Within PET-MAD-S 1.6 (machine-learned potential), 4H-ZnS (space group P6$_{3}$mc) (+0.8% biaxial strain in the (0001) plane) is found to have a volume of 19.8 Å³ per atom. Experiment gives unstrained ZnS (4-layer polytype, P63mc) a volume of 19.81 Å³/atom (diffraction).
Within MACE-MPA-0 (machine-learned potential), CaF2-type PtGa$_{2}$ is found to have a volume of 18.1 Å³ per atom. When it is measured, the volume is 17.21 Å³/atom (diffraction).